DFT results

tetragonal Li$_6$MnSb$_3$ in I$\bar{4}$m2 by DFT-PBE -> maximum local magnetic moment 3.92 μ_B, magnetic polarization J 0.23 T, modulus of the electron spin polarization P(E$_F$) 87 %, E(lowest non-FM order) − E(FM) 9 meV per magnetic atom
orthorhombic Eu$_3$Ge$_4$ in Immm by DFT-PBE -> maximum local magnetic moment 6.77 μ_B, magnetic polarization J 0.50 T, modulus of the electron spin polarization P(E$_F$) 16 %, E(lowest non-FM order) − E(FM) -6 meV per magnetic atom
LiSrFeF6 in P-31c by r2SCAN+U (remark: the magnetic order is undecided) -> maximum local magnetic moment 4.10 μ_B, magnetic polarization J 0.00 T, E(lowest non-FM order) − E(FM) 0.0 meV per magnetic atom
hexagonal Pd$_6$AuCd in P$\bar{6}$m2 by DFT (r2SCAN) -> maximum local magnetic moment 0.18 μ_B, magnetic polarization J 0.09 T, modulus of the electron spin polarization P(E$_F$) 36 %, E(lowest non-FM order) − E(FM) 2 meV per magnetic atom
cubic NiInF$_3$ in Pm$\bar{3}$m by r2SCAN+U -> maximum local magnetic moment 1.75 μ_B, magnetic polarization J 0.00 T, E(lowest non-FM order) − E(FM) -60 meV per magnetic atom
Co7Ga in P-6m2 by DFT (r2SCAN) -> maximum local magnetic moment 1.93 μ_B, magnetic polarization J 1.61 T, modulus of the electron spin polarization P(E$_F$) 60 %, E(lowest non-FM order) − E(FM) 123 meV per magnetic atom
cubic K$_2$LiFeCl$_6$ in Fm$\bar{3}$m by r2SCAN+U -> maximum local magnetic moment 4.07 μ_B, magnetic polarization J 0.00 T, E(lowest non-FM order) − E(FM) -10.1 meV per magnetic atom
orthorhombic CsMn$_2$Te$_2$ in Fmmm by DFT (r2SCAN) -> maximum local magnetic moment 3.95 μ_B, magnetic polarization J 0.00 T, modulus of the electron spin polarization P(E$_F$) 0.0 %
tetragonal K$_2$ReI$_2$Cl$_4$ in I4/mmm by r2SCAN+rVV10 -> maximum local magnetic moment 1.81 μ_B, magnetic polarization J 0.00 T, E(lowest non-FM order) − E(FM) -21.2 meV per magnetic atom
LiMnO2 in Pmmn by DFT-PBE -> maximum local magnetic moment 3.01 μ_B, magnetic polarization J 0.00 T, E(lowest non-FM order) − E(FM) -187 meV per magnetic atom; vs measured: ordered moment = 3.69 μB (for Mn, at 11 K, by neutron diffraction, on a powder)
hexagonal EuIn$_2$ in P$\bar{6}$m2 by DFT-PBE -> maximum local magnetic moment 6.88 μ_B, magnetic polarization J 0.98 T, modulus of the electron spin polarization P(E$_F$) 31 %, E(lowest non-FM order) − E(FM) 10 meV per magnetic atom
Ac2Ni2O5 in Pbam by r2SCAN+U -> maximum local magnetic moment 1.57 μ_B, magnetic polarization J 0.00 T, E(lowest non-FM order) − E(FM) -94 meV per magnetic atom
monoclinic copper difluoride by DFT (r2SCAN) -> maximum local magnetic moment 0.74 μ_B, magnetic polarization J 0.00 T, E(lowest non-FM order) − E(FM) -26.9 meV per magnetic atom; vs measured: ordered moment = 0.75 μB (monoclinic distorted rutile, for Cu, neutron powder diffraction)
MnO2 in R-3m by r2SCAN+rVV10 (remark: the magnetic order is undecided) -> maximum local magnetic moment 2.58 μ_B, magnetic polarization J 0.00 T, E(lowest non-FM order) − E(FM) 0.0 meV per magnetic atom; vs measured: MnO2 (rutile, P42/mnm): ordered moment = 2.34 μB (for Mn, neutron scattering)
monoclinic Rb$_2$FeI$_4$ in P2$_1$ by DFT (r2SCAN) -> maximum local magnetic moment 3.45 μ_B, magnetic polarization J 0.00 T
rhombohedral KCr$_3$(SO$_4$)$_2$(OH)$_6$ in R$\bar{3}$m by r2SCAN+U -> maximum local magnetic moment 2.43 μ_B; vs measured: ordered moment = 1.1 μB (jarosite, for Cr)